Calculated properties

| crystal | space group | system | method | remark | result | expt. |
|---|---|---|---|---|---|---|
| dicesium telluride | P63/mmc, no. 194 | - | DFT (PBEsol) | - | ρ_calc 4.731 g/cm^3; mean nearest-neighbor separation 3.765 Å; lattice parameter a 6.276 Å; lattice constant c 8.096 Å; average Te-site bond length (3 nearest neighbors) 3.624 Å | Cs2Te (Pnma): density 4.3 g/cm³ (pycnometric) |
| disilver sulfide | Pn-3m, no. 224 | - | DFT (PBE) | - | ρ_calc 5.111 g/cm^3 | Ag2S (P21/c): density 7.32 g/cm³ (293 K) |
| Nb2TaN3 | P-6m2, no. 187 | - | DFT (r2SCAN) | - | ρ_calc 10.43 g/cm^3; mean nearest-neighbor separation 2.227 Å; lattice parameter a 2.948 Å; lattice constant c 17.29 Å; average Ta-site bond length (6 nearest neighbors) 2.228 Å | - |
| MgNiF4 | Cmmm, no. 65 | - | DFT (PBE) | - | ρ_calc 3.853 g/cm^3; mean nearest-neighbor separation 2.017 Å; lattice parameter a 6.622 Å; lattice parameter b 6.672 Å; lattice constant c 3.102 Å; average Ni-site bond length (6 nearest neighbors) 2.033 Å | - |
| C3Si | P3m1, no. 156 | - | DFT (PBE) | - | ρ_calc 3.267 g/cm^3; mean nearest-neighbor separation 1.658 Å; lattice parameter a 2.826 Å; lattice constant c 14.14 Å; average C-site bond length (4 nearest neighbors) 1.722 Å | - |
| TiO2 | P6222 | - | DFT (PBEsol) | - | ρ_calc 2.248 g/cm^3; mean nearest-neighbor separation 1.807 Å; lattice parameter a 5.709 Å; lattice constant c 6.270 Å; average Ti-site bond length (4 nearest neighbors) 1.807 Å | TiO2 (rutile, P42/mnm): density 4.26 g/cm³ (white pigment) |
| TiTa3Ru4 | Cmmm, no. 65 | - | DFT (PBE) | - | ρ_calc 13.22 g/cm^3; mean nearest-neighbor separation 2.691 Å; lattice parameter a 6.630 Å; lattice parameter b 12.28 Å; lattice constant c 3.070 Å; average Ta-site bond length (14 nearest neighbors) 2.924 Å | - |
| PbV3O8 | Cmmm | - | DFT (PBEsol) | - | ρ_calc 6.247 g/cm^3; mean nearest-neighbor separation 1.921 Å; lattice parameter a 6.443 Å; lattice parameter b 6.612 Å; lattice constant c 6.090 Å; average V-site bond length (6 nearest neighbors) 1.918 Å | - |
| GeHfO3 | Pm-3m, no. 221 | - | DFT (PBE) | - | ρ_calc 7.232 g/cm^3; mean nearest-neighbor separation 2.217 Å; lattice parameter a 4.095 Å; average Ge-site bond length (12 nearest neighbors) 2.896 Å | - |
| A15 vanadium-gallium | - | (001) in-plane biaxial strain of +1% | DFT (PBE) | - | ρ_calc 6.694 g/cm^3; mean nearest-neighbor separation 2.436 Å; shortest Ga–neighbor distance in the first coordination shell 2.667 Å; longest Ga–neighbour distance in the first coordination sphere 2.690 Å; out-of-plane strain normal to (001) -1.320 % | unstrained V3Ga (Pm-3n): density 6.64 g/cm³ (x-ray lattice parameters) |
| stannic sulfide | I-42d, no. 122 | - | PBE+D3(BJ) | - | ρ_calc 3.812 g/cm^3; mean nearest-neighbor separation 2.424 Å; lattice parameter a 5.511 Å; lattice constant c 10.49 Å; smallest separation between any tin atom and another atom 2.424 Å | SnS2 (P-3m1): density 4.5 g/cm³ (288 to 298 K) |
| Ni2AsCl | P4mm, no. 99 | - | rev-vdW-DF2 | - | ρ_calc 5.569 g/cm^3; mean nearest-neighbor separation 2.355 Å; lattice parameter a 3.501 Å; lattice constant c 5.541 Å; average Ni-site bond length (8 nearest neighbors) 2.426 Å | - |
| TiNb5C5 | Cm | - | DFT (PBE) | - | ρ_calc 7.164 g/cm^3; mean nearest-neighbor separation 2.133 Å; lattice parameter a 5.474 Å; lattice parameter b 9.419 Å; lattice constant c 5.466 Å; lattice angle β of the conventional cell 109.7 deg | - |
| lanthanum oxide iodide | P4/nmm, no. 129 | - | DFT (PBEsol) | - | ρ_calc 6.019 g/cm^3; mean nearest-neighbor separation 2.731 Å; lattice parameter a 4.113 Å; lattice constant c 9.192 Å; average I-site bond length (13 nearest neighbors) 3.779 Å | a = 4.144, c = 9.126 Å |
| PdSi | P213 | - | DFT (PBEsol) | - | ρ_calc 7.971 g/cm^3; mean nearest-neighbor separation 2.557 Å; lattice parameter a 4.822 Å; average Pd-site bond length (13 nearest neighbors) 2.768 Å | PdSi (MnP type, Pnma): density 7.76 g/cm³ |
| ZrSiTe | P4/nmm | - | DFT (PBEsol) | - | ρ_calc 6.576 g/cm^3; mean nearest-neighbor separation 2.772 Å; lattice parameter a 3.700 Å; average Te-site bond length (5 nearest neighbors) 3.028 Å | density 6.309 g/cm³ (tetragonal, X-ray density from lattice parameters), a = 3.692 Å (tetragonal) |
| ordered Sn0.5Si0.5O2 | C2221, no. 20 | - | DFT (PBEsol) | - | ρ_calc 3.592 g/cm^3; mean nearest-neighbor separation 1.688 Å; lattice parameter a 7.209 Å; lattice parameter b 7.233 Å; lattice constant c 7.475 Å; average Sn-site bond length (4 nearest neighbors) 1.945 Å | - |
| La2NiGaSb4 | P-4m2, no. 115 | - | DFT (PBE) | - | ρ_calc 7.250 g/cm^3; mean nearest-neighbor separation 2.982 Å; lattice parameter a 4.454 Å; lattice constant c 10.31 Å; average Ga-site bond length (4 nearest neighbors) 2.734 Å | - |
| Ti2TaAl3 | P4/mmm, no. 123 | - | DFT (LDA) | - | ρ_calc 6.352 g/cm^3; mean nearest-neighbor separation 2.768 Å; lattice parameter a 2.768 Å; lattice constant c 12.20 Å; average first-shell bond length around the Al site 2.931 Å | - |
| TaW3 | Pm-3n, no. 223 | (110) in-plane biaxial strain of +1% | DFT (PBEsol) | - | ρ_calc 18.32 g/cm^3; mean nearest-neighbor separation 2.619 Å; shortest W–neighbor distance in the first coordination shell 2.543 Å; longest W–neighbour distance in the first coordination sphere 3.144 Å; out-of-plane strain normal to (110) -1.019 % | - |
| Lu3AsSe3 | R3m, no. 160 | - | DFT (r2SCAN) | - | ρ_calc 8.313 g/cm^3; mean nearest-neighbor separation 2.765 Å; lattice parameter a 8.680 Å; lattice constant c 7.684 Å; average Lu-site bond length (14 nearest neighbors) 3.410 Å | - |
| ordered Ta0.5Nb0.5Co2 | P-6m2, no. 187 | alternating spin-up and spin-down (11-20) planes | DFT (PBEsol) | - | ρ_calc 11.57 g/cm^3; mean nearest-neighbor separation 2.471 Å | - |
| rutile-type tellurium(IV) oxide | - | - | DFT (PBEsol) | doubtful | ρ_calc 6.141 g/cm^3 | TeO2 (paratellurite, P41212): density 6 g/cm³ (293 K) |
| CaVS3 | P4mm, no. 99 | alternating spin-up and spin-down (110) planes | DFT (PBE) | - | ρ_calc 2.710 g/cm^3; mean nearest-neighbor separation 2.354 Å | - |
| zirconium(IV) silicate | Imm2, no. 44 | - | DFT (PBE) | - | ρ_calc 2.087 g/cm^3; mean nearest-neighbor separation 1.714 Å; lattice parameter a 5.902 Å; lattice parameter b 10.04 Å; lattice constant c 9.845 Å; average Zr-site bond length (4 nearest neighbors) 1.959 Å | ZrSiO4 (zircon, I41/amd): density 4.7 g/cm³ (mineral) |
| Te4Se5 | P1 | P1 order with 22% unlike pairs | DFT (PBEsol) | - | ρ_calc 6.057 g/cm^3; mean nearest-neighbor separation 2.606 Å; lattice parameter a 6.880 Å; lattice parameter b 6.882 Å; lattice constant c 6.883 Å | - |
| rhombohedral lanthanum oxide fluoride | - | - | DFT (PBEsol) | - | ρ_calc 6.203 g/cm^3; mean nearest-neighbor separation 2.439 Å; lattice parameter a 4.011 Å; lattice constant c 20.05 Å; average La-site bond length (8 nearest neighbors) 2.480 Å | a = 4.051, c = 20.038 Å (γ); LaOF (CaF2 type, Fm-3m): density 6 g/cm³ (X-ray density from lattice constants, X-ray diffraction) |
| LuB6 | Pm-3m | - | DFT (PBEsol) | - | ρ_calc 5.958 g/cm^3; mean nearest-neighbor separation 1.805 Å; lattice parameter a 4.058 Å; average Lu-site bond length (24 nearest neighbors) 2.980 Å | density 5.74 g/cm³ (X-ray), a = 4.11 Å (cubic, CsCl type) |
| WTaSeTe3 | P3m1, no. 156 | - | rev-vdW-DF2 | - | ρ_calc 9.150 g/cm^3; mean nearest-neighbor separation 2.705 Å; lattice parameter a 3.546 Å; lattice constant c 13.77 Å; average Ta-site bond length (6 nearest neighbors) 2.704 Å | - |
| SiC | P3m1 | - | DFT (PBEsol) | - | ρ_calc 3.049 g/cm^3; mean nearest-neighbor separation 1.754 Å; lattice parameter a 2.866 Å; lattice constant c 12.28 Å; average C-site bond length (4 nearest neighbors) 1.758 Å | SiC (4-layer polytype, P63mc): density 3.2 g/cm³ (ceramic, sintered, mixed 4H/6H, powder with 1.69 wt% O) |
| Y2RuFeSi2 | P-4m2, no. 115 | - | DFT (PBEsol) | - | ρ_calc 6.025 g/cm^3; mean nearest-neighbor separation 2.548 Å; lattice parameter a 4.079 Å; lattice constant c 6.476 Å; average Y-site bond length (10 nearest neighbors) 3.014 Å | - |
| In4NPAs2 | R3m, no. 160 | - | DFT (r2SCAN) | - | ρ_calc 5.570 g/cm^3; mean nearest-neighbor separation 2.443 Å; lattice parameter a 4.090 Å; lattice constant c 40.39 Å; average first-shell bond length around the In site 2.513 Å | - |